{"formula": "MoPdTe4", "sg": "P21/c", "xc": "r²SCAN", "electronic DOS in a window of about ±0.4 eV centered on the Fermi energy [states/eV per atom]": 0.602, "G_Hill [GPa]": 48.66, "E_VRH [GPa]": 123.0, "ν (Hill average)": 0.264, "polycrystalline P-wave velocity [km/s]": 4.335, "aggregate shear-wave velocity VS [km/s]": 2.456}
{"formula": "RhMnAsO", "sg": "No. 59", "case": "spins parallel", "xc": "WC", "electronic DOS in a window of about ±0.4 eV centered on the Fermi energy [states/eV per atom]": 0.488, "largest atomic spin magnetic moment [μ_B]": 3.695}
{"formula": "BiPtBaO6", "sg": "No. 162", "xc": "r²SCAN", "remark": "doubtful: the average over energy may be far from the value at the Fermi level itself, and can even change the other way", "electronic DOS in a window of about ±0.4 eV centered on the Fermi energy [states/eV per atom]": 0.321}
{"formula": "Ga4InHgSe8", "sg": "No. 111", "case": "+1% biaxial strain in the (001) plane", "xc": "r2SCAN+rVV10", "electronic DOS in a window of about ±0.4 eV centered on the Fermi energy [states/eV per atom]": 0.254}
{"formula": "Ge3Bi2Se3Te3", "sg": "No. 160", "xc": "TM", "electronic DOS in a window of about ±0.4 eV centered on the Fermi energy [states/eV per atom]": 0.163}
{"formula": "BiSc4Se3", "sg": "No. 65", "xc": "HSEsol", "electronic DOS in a window of about ±0.4 eV centered on the Fermi energy [states/eV per atom]": 0.421}
{"formula": "lacunar spinel GaV4S8", "sg": "No. 216", "case": "-1.5% biaxial strain in the (001) plane", "xc": "PBEsol", "electronic DOS in a window of about ±0.4 eV centered on the Fermi energy [states/eV per atom]": 0.630, "E_strained − E_unstrained [meV atom⁻¹]": 4.006, "⟨σ∥⟩ (tension positive) [GPa]": -2.561}
{"formula": "Ga6InN4As3", "sg": "No. 160", "case": "+0.5% biaxial strain in the (0001) plane", "xc": "optPBE-vdW", "electronic DOS in a window of about ±0.4 eV centered on the Fermi energy [states/eV per atom]": 0.106}
{"formula": "EuAg", "sg": "Pnma", "xc": "LDA (VWN)", "electronic DOS in a window of about ±0.4 eV centered on the Fermi energy [states/eV per atom]": 3.086, "spin polarization P close to the Fermi level [%]": 83.08, "largest atomic spin magnetic moment [μ_B]": 6.793}
{"formula": "WCrZr10", "sg": "No. 2", "xc": "r2SCAN+SOC", "electronic DOS in a window of about ±0.4 eV centered on the Fermi energy [states/eV per atom]": 1.276}
{"formula": "Sb3Te4", "sg": "P63/m", "xc": "r²SCAN", "electronic DOS in a window of about ±0.4 eV centered on the Fermi energy [states/eV per atom]": 0.489}
{"formula": "Pt2WTiSi2", "sg": "No. 11", "xc": "LDA", "electronic DOS in a window of about ±0.4 eV centered on the Fermi energy [states/eV per atom]": 0.610}
{"formula": "SnSi6C2Ge5", "sg": "No. 160", "case": "at 6 GPa", "xc": "GFN1-xTB (tight binding)", "electronic DOS in a window of about ±0.4 eV centered on the Fermi energy [states/eV per atom]": 0.115}
{"formula": "ReSnNb2Se8", "sg": "No. 8", "xc": "LDA", "electronic DOS in a window of about ±0.4 eV centered on the Fermi energy [states/eV per atom]": 0.397}
{"formula": "Y3Cu2Pd2Ga4", "sg": "Cm", "case": "+1.5% biaxial strain in the (001) plane", "xc": "PBEsol", "electronic DOS in a window of about ±0.4 eV centered on the Fermi energy [states/eV per atom]": 0.604, "E_strained − E_unstrained [meV atom⁻¹]": 2.867, "⟨σ∥⟩ (tension positive) [GPa]": 1.697}
{"formula": "Ag2CoSb8", "sg": "No. 2", "case": "on the lattice of CoNi2Sb8", "xc": "r²SCAN", "electronic DOS in a window of about ±0.4 eV centered on the Fermi energy [states/eV per atom]": 0.403}
{"formula": "HfZr2Pt4Ge2Si2", "sg": "Immm", "xc": "HSE06", "electronic DOS in a window of about ±0.4 eV centered on the Fermi energy [states/eV per atom]": 0.190}
{"formula": "ε-triiron nitride", "case": "spins up-down-up-down", "xc": "vdW-DF2", "electronic DOS in a window of about ±0.4 eV centered on the Fermi energy [states/eV per atom]": 1.428, "largest atomic spin magnetic moment [μ_B]": 1.919, "energy difference E − E(ferromagnetic start) [meV per Fe atom]": 144.5, "measured": "Fe3N (P6322): ordered moment = 2.2 μB (powder, for Fe, 4.2 K, time-of-flight neutron diffraction)"}
{"formula": "W5NbAl2", "sg": "No. 65", "xc": "HSE06", "electronic DOS in a window of about ±0.4 eV centered on the Fermi energy [states/eV per atom]": 0.475}
{"formula": "IrMg3O6", "sg": "No. 148", "xc": "revTPSS", "electronic DOS in a window of about ±0.4 eV centered on the Fermi energy [states/eV per atom]": 0.623}
{"formula": "Sn6Ge5Si", "sg": "No. 156", "case": "-1.6% biaxial strain in the (0001) plane", "xc": "r²SCAN", "electronic DOS in a window of about ±0.4 eV centered on the Fermi energy [states/eV per atom]": 0.173, "⟨σ∥⟩ (tension positive) [GPa]": -1.922}
{"formula": "Pt7Co", "sg": "No. 225", "case": "no spin", "xc": "r²SCAN", "electronic DOS in a window of about ±0.4 eV centered on the Fermi energy [states/eV per atom]": 1.700}
{"formula": "Cr5B3", "sg": "No. 140", "case": "at 6 GPa", "xc": "r²SCAN", "electronic DOS in a window of about ±0.4 eV centered on the Fermi energy [states/eV per atom]": 0.728}
{"formula": "WMoTa2S8", "sg": "No. 25", "xc": "LDA", "electronic DOS in a window of about ±0.4 eV centered on the Fermi energy [states/eV per atom]": 0.473}